With HSE, we obtain for a (100)-oriented surface of tetragonal HfBa2Te2S2 [I4/mmm, tetragonal] (HfBa2Te2S2 termination above HfBa2Te2S2, from the bulk band edges) an ionization potential (IP) of 4.86 eV.
Calculations on a (10-1)-oriented surface of monoclinic Pt2CuS4 [P2/m, monoclinic] (Cu termination above 2 S, from the bulk band edges) with r²SCAN yield an ionization potential (IP) of 5.51 eV.
With HSE, we obtain for a (130)-oriented surface of orthorhombic AgLaBaSe2S [Cmcm, orthorhombic] (Ag termination above BaS, from the bulk band edges) an ionization potential (IP) of 4.87 eV.
With r2SCAN+U, we obtain for a (001)-oriented surface of CaIrO3-type diiron trioxide (a half-occupied layer of FeO termination above O, from the bulk band edges) an ionization potential (IP) of 6.27 eV. In the lab, Fe2O3 (hematite (alpha, corundum type), R-3c) shows an ionisation energy of 6.6 eV (film, photoelectron spectroscopy).